Computed values

| Compound | Space group | observed | Method | Result |
|---|---|---|---|---|
| BiMg2AlO6 | #146 | - | r2SCAN meta-GGA | refractive indices for light polarised (across c) 2.051; refractive indices for light polarised (along c) 2.073 |
| LaBiCu2O2S2 | P4mm | - | r2SCAN meta-GGA | refractive indices for light polarised (across c) 3.003; refractive indices for light polarised (along c) 2.797 |
| Na3VO3S | #161 | - | r2SCAN meta-GGA | refractive indices for light polarised (across c) 1.719; refractive indices for light polarised (along c) 1.864 |
| La3AuSnS7 | #173 | - | r2SCAN meta-GGA | refractive indices for light polarised (across c) 2.671; refractive indices for light polarised (along c) 2.632 |
| SrGa2O4 | #4 | - | r2SCAN meta-GGA | refractive indices for light polarised (at θ = 9° from z and φ = 180° from x) 1.764; refractive indices for light polarised (along b) 1.784; refractive indices for light polarised (at θ = 81° from z and φ = 0° from x) 1.791 |
| RbAu(IO3)4 | C2 | - | r2SCAN meta-GGA | refractive indices for light polarised (along b) 1.803; refractive indices for light polarised (at θ = 78° from z and φ = 180° from x) 2.029; refractive indices for light polarised (at θ = 12° from z and φ = 0° from x) 2.108 |
| CuGeON | #26 | - | r2SCAN meta-GGA | refractive indices for light polarised (along a) 2.406; refractive indices for light polarised (along b) 2.115; refractive indices for light polarised (along c) 2.268 |
| Rb2Se2 | #189 | - | r2SCAN and r2SCAN+rVV10 | refractive indices for light polarised (across c) 1.715; refractive indices for light polarised (along c) 1.997 |
| LaInO3 | #185 | - | r2SCAN meta-GGA | refractive indices for light polarised (across c) 2.046; refractive indices for light polarised (along c) 2.044 |
| AgZn3GaS5 | P1 | - | r2SCAN meta-GGA | refractive indices for light polarised (at θ = 65° from z and φ = 92° from x) 2.376; refractive indices for light polarised (at θ = 25° from z and φ = −83° from x) 2.380; refractive indices for light polarised (at θ = 88° from z and φ = −177° from x) 2.404 |
| RbBrO3 | #160 | - | r2SCAN meta-GGA | refractive indices for light polarised (across c) 1.696; refractive indices for light polarised (along c) 1.564 |
| defect chalcopyrite CdIn2Te4 | - | - | r2SCAN meta-GGA | refractive indices for light polarised (across c) 2.906; refractive indices for light polarised (along c) 2.910 |
| Pb2ZrTiO6 | #160 | PbZr0.5Ti0.5O3 (alloy, P4mm): refractive index = 2.54 (film, ellipsometry at 633 nm) | r2SCAN meta-GGA | refractive indices for light polarised (across c) 2.503; refractive indices for light polarised (along c) 2.408 |
| MgBe2Se3 | Cc | - | r2SCAN meta-GGA | refractive indices for light polarised (at θ = 46° from z and φ = 180° from x) 2.267; refractive indices for light polarised (along b) 2.268; refractive indices for light polarised (at θ = 44° from z and φ = 0° from x) 2.274 |
| 3R-MoSe2 | - | MoSe2 (P63/mmc): refractive index = 4.22; MoSe2 (layered, uniaxial, P63/mmc): refractive index = 4.21 (at 1550 nm, in the basal plane, spectroscopic ellipsometry) | r2SCAN and r2SCAN+rVV10 | refractive indices for light polarised (across c) 4.009; refractive indices for light polarised (along c) 2.621 |
| Ca2InGaO5 | #36 | - | r2SCAN meta-GGA | refractive indices for light polarised (along a) 1.955; refractive indices for light polarised (along b) 1.920; refractive indices for light polarised (along c) 1.914 |
| Ag2MgGeS4 | #82 | - | r2SCAN meta-GGA | refractive indices for light polarised (across c) 2.411; refractive indices for light polarised (along c) 2.353 |
| C3H5N5O3Zn | #9 | - | r2SCAN meta-GGA | refractive indices for light polarised (along c) 1.530; refractive indices for light polarised (along b) 1.710; refractive indices for light polarised (at θ = 66° from z and φ = 0° from x) 1.766 |
| KZn(BH4)3 | #146 | - | r2SCAN meta-GGA | refractive indices for light polarised (across c) 1.528; refractive indices for light polarised (along c) 1.446 |
| CuGaCl4 | #112 | - | r2SCAN meta-GGA | refractive indices for light polarised (across c) 1.758; refractive indices for light polarised (along c) 1.827 |
| AgAl5Se8 | #111 | - | r2SCAN meta-GGA | refractive indices for light polarised (across c) 2.373; refractive indices for light polarised (along c) 2.380 |
| Rb2Se3 | #36 | - | r2SCAN and r2SCAN+rVV10 | refractive indices for light polarised (along a) 2.575; refractive indices for light polarised (along b) 1.867; refractive indices for light polarised (along c) 2.265 |
| Ba2InSbSe5 | #36 | - | r2SCAN and r2SCAN+rVV10 | refractive indices for light polarised (along a) 2.987; refractive indices for light polarised (along b) 2.623; refractive indices for light polarised (along c) 2.669 |
| orthorhombic BaNb2O6 | #20 | - | r2SCAN meta-GGA | refractive indices for light polarised (along a) 2.211; refractive indices for light polarised (along b) 2.256; refractive indices for light polarised (along c) 2.158 |